First-principles data

Task: estimate the EAM (force field) result for NiFe7 in Im-3m, cubic ((111) plane strained biaxially by +1.6%, remaining dimensions unchanged).
Answer: energy relative to the unstrained cell 8.393 meV/atom and mean in-plane stress, positive in tension 7.029 GPa

In experiments on unstrained GaP (F-43m), the highest zone-centre phonon is 364.2 cm⁻¹ (far-infrared ellipsometry).
Task: estimate the PBEsol result for gallium(III) phosphide in R-3m, rhombohedral ((0001) in-plane biaxial strain of -1.5%) (remark: without LO-TO splitting).
Answer: highest zone-center phonon frequency 465 cm⁻¹

Task: estimate the PBEsol result for SnMgS2 in P4/mmm, tetragonal.
Answer: bulk modulus 64 GPa

Task: estimate the LDA result for a free-standing 2D crystal of ZnCd3I8.
Answer: electron affinity 4.1 eV

Task: estimate the PBE0 result for GeSi3O8 in C2/m.
Answer: theoretical band gap 6.9 eV

Task: estimate the PBEsol result for CoMnAs4 in P2/m, monoclinic ((001) in-plane biaxial strain of -2%).
Answer: net magnetic moment 0.1 μB per atom

Task: estimate the PET-MAD-S 1.6 (machine-learned potential) result for Hf3ZrCN3 in Pmm2 (-3% biaxial strain in the (001) plane, other dimensions held).
Answer: energy relative to the unstrained cell 40.48 meV/atom and mean in-plane stress, positive in tension -19.40 GPa

Q: What does PBE give for stishovite (silicon dioxide)?
A: The energy relative to the Pna21 structure is 194.9 meV/atom.

Q: What does PBEsol give for CoMn7 in Cmmm, orthorhombic?
A: The density is 8.507 g/cm³, the mean distance to the nearest neighbour is 2.406 Å, the lattice constant a is 5.643 Å, the lattice constant b is 7.830 Å, the lattice constant c is 3.918 Å and the mean distance from the Mn site to its 8 nearest neighbours is 2.415 Å.

Task: estimate the MACE-MPA-0 (machine-learned potential) result for marcasite-type nickel diantimonide ((001) in-plane biaxial strain of -1.2%).
Answer: energy relative to the unstrained cell 3.073 meV/atom and mean in-plane stress, positive in tension -1.964 GPa

Q: What does PBE give for ZrHfSi2O8 in C222, orthorhombic?
A: The volume is 12 Å³ per atom.

Q: What does PBE give for AlY2Si2 in Immm, orthorhombic ((001) in-plane biaxial strain of -0.75%)?
A: The theoretical band gap is 0.0 eV.

Q: What does r2SCAN give for InSc4N5 in Immm, orthorhombic (uniaxial strain ∥ [001]: +1.2%)?
A: The volume is 12 Å³ per atom.

Task: estimate the MACE-MPA-0 (machine-learned potential) result for AlScLa2O6 in I4/m, tetragonal (remark: without LO-TO splitting).
Answer: highest zone-center phonon frequency 697 cm⁻¹

Task: estimate the vdW-DF-cx result for Sn2InCu3Ag2 in Pm, monoclinic ((100) in-plane biaxial strain of +1%).
Answer: theoretical band gap 0.0 eV

Task: estimate the r2SCAN result for a sheet of HfTeS2.
Answer: electron affinity 4.9 eV